LiN₃ (R3̄m, #166) by DFT (r2SCAN) => density 1.86 g/cm³, energy above competing phases 56 meV/atom, cohesive energy 4.14 eV/atom [experiment: LiN3 (C2/m): density 1.83 g/cm³ (298 K)]
VCd₂BiO₆ (Cmc2₁, #36) by DFT (r2SCAN) => density 6.87 g/cm³, energy above competing phases -5 meV/atom, cohesive energy 4.42 eV/atom
Mn₂LiCsSb₂ (P4mm, #99) by r2SCAN+rVV10 => largest atomic moment 4.09 μB, magnetisation 0.00 T, lead of parallel spins over the best other order -305 meV per magnetic atom
NH₄P (P2₁/c, #14) by r2SCAN+D4 => energy above competing phases 90 meV/atom
Sn₆Mn₆Sc (P6/mmm, #191) by DFT (r2SCAN) => density 7.31 g/cm³
FeLiRb₂As₂ (P4̄m2, #115) by r2SCAN+rVV10 => magnetic moment 0.00 μB/atom
NiCu₂AgS₄ (I4̄2m, #121) by DFT (r2SCAN) (remark: the magnetic order is undecided) => largest atomic moment 0.74 μB, magnetisation 0.00 T, size of the spin polarisation at Fermi level 0.0 %, lead of parallel spins over the best other order -3 meV per magnetic atom
ZnAl3TiN5 (R3m) by DD-RSH-CAM with spin-orbit coupling => calculated excess of the least direct gap over the band gap by DD-RSH-CAM 0.36 eV
AuTlS₂ (P4/mbm, #127) by DFT (r2SCAN) => electronic permittivity by r2SCAN 9.46
V₂La₃N₆ (I4/mmm, #139) by the RPA on formation and cohesion (on PBEsol's orbitals) => formation energy by the RPA -1.28 eV per atom
Mo₂GdSiC (Cmcm, #63) by DFT (r2SCAN) => largest atomic moment 7.00 μB, magnetisation 0.00 T, size of the spin polarisation at Fermi level 0.0 %, lead of parallel spins over the best other order -5 meV per magnetic atom
Li6ZnO4 (P42/nmc) by DFT (r2SCAN) => formation energy -1.94 eV/atom
In₂ZnTe₄ (I4̄, #82) by r2SCAN with spin-orbit coupling => share of the conduction edge's spins on one axis in r2SCAN 50 %, overall share of the conduction edge's spins on one axis in r2SCAN 50 %, valley splitting of the valence edge in r2SCAN 0.000 meV
Ni3BSb (Pm-3m) by DFT (r2SCAN) => volume 12.0 Å³/atom
AlRbO₂ (I4̄2d, #122) by DFT (r2SCAN) => volume 15.5 Å³/atom [experiment: AlRbO2 (Fd-3m): volume 15.47 Å³/atom (diffraction)]
Au₃K₂ (Immm, #71) by DFT (r2SCAN) => volume 27.0 Å³/atom [experiment: volume 27.04 Å³/atom (diffraction)]
RuWB (Cmcm, #63) by DFT (r2SCAN) => magnetic moment 0.00 μB/atom
NbFe₂LiO₆ (R3, #146) by r2SCAN+U => magnetic moment 0.00 μB/atom
ZrI₃ (Cmcm, #63) by hybrid DFT (HSE06) => calculated band gap 1.06 eV
CsK2Au3Sb2 (R-3m) by DFT (r2SCAN) => volume 32.3 Å³/atom
Fe₃Br₅F₂ (P2/m, #10) by r2SCAN+U => magnetic moment 0.00 μB/atom
orthorhombic NaTaO3 (Pnma) by DFT (r2SCAN) => shear modulus 103.3 GPa, Young's modulus 247 GPa
CaB₂C₆ (Fmm2, #42) by DFT (r2SCAN) => volume 11.4 Å³/atom
CuYB₄ (Cmmm, #65) by DFT-PBE => volume 10.0 Å³/atom